Simulation summary

tetragonal V$_{3}$WRe$_{3}$Os$_{2}$Al (I4/mmm, #139) was studied in r²SCAN, where its volume equals 14.0 Å³/atom.
triclinic RuMo$_{2}$Te$_{4}$ (P$\bar{1}$, #2) was studied in r2SCAN+rVV10, where its volume equals 25.2 Å³/atom.
Within r²SCAN, orthorhombic ZrNiSn (zirconium nickel stannide) (Pnma, #62) is found to have a volume of 17.9 Å³/atom. Experiment gives ZrNiSn (F-43m) a volume of 18.91 Å³/atom (diffraction).
monoclinic HfTiN$_{2}$I$_{2}$ (P2/c, #13) was studied in rev-vdW-DF2, where its volume equals 22.4 Å³/atom.